Within PET-OMat-S (machine-learned potential), cubic perovskite HfCaO3 [Pm-3m] is found to have a volume per atom of 14 Å³ per atom. Within r²SCAN, alpha-Mg3Bi2 [P-3m1] is found to have a volume per atom of 28 Å³ per atom. Al4SbAs3 [Amm2] was studied in GFN1-xTB (tight binding), where its volume per atom equals 23 Å³ per atom. In the lab, Si (Fd-3m) shows a volume of 20.02 Å³/atom (298 K, diffraction). Within PBEsol, R8 Si is found to have a volume per atom of 18 Å³ per atom. Sc2GeSiO7 [Cm] was studied in MACE-MPA-0 (machine-learned potential), where its volume per atom equals 12 Å³ per atom. Within SevenNet-0 (machine-learned potential), Pb3S2Se [P-3m1] (+1.5% uniaxial strain along [0001]) is found to have a volume per atom of 28 Å³ per atom. Measurements on Ti2Pd3 (Cmcm) find a volume of 15.33 Å³/atom (diffraction). intermetallic Ti2Pd3 [Cmcm] was studied in PBEsol, where its volume per atom equals 15 Å³ per atom. Within PET-MAD-S 1.6 (machine-learned potential), the nickel germanide Ni2Ge [P63/mmc] (-2% isotropic strain within the (0001) plane) is found to have a volume per atom of 11 Å³ per atom. In the lab, MgI2 (P-3m1) shows a volume of 34.18 Å³/atom (150 K, diffraction). Within PET-OMAD-S+D3(BJ) (machine-learned potential), CdI2-type MgI2 is found to have a volume per atom of 31 Å³ per atom. the bismuth ruthenium iron oxide Bi2RuFeO6 [R3] (+1.2% isotropic strain within the (0001) plane) was studied in PBE (remark: not the ground state), where its volume per atom equals 13 Å³ per atom. SnGe4Te5 [I4/mmm] (pressure: 2 GPa) was studied in PBE, where its volume per atom equals 27 Å³ per atom. Within r²SCAN, the zirconium tantalum silicide ZrTaSi2 [Pmm2] (pressure: 2.5 GPa) is found to have a volume per atom of 16 Å³ per atom.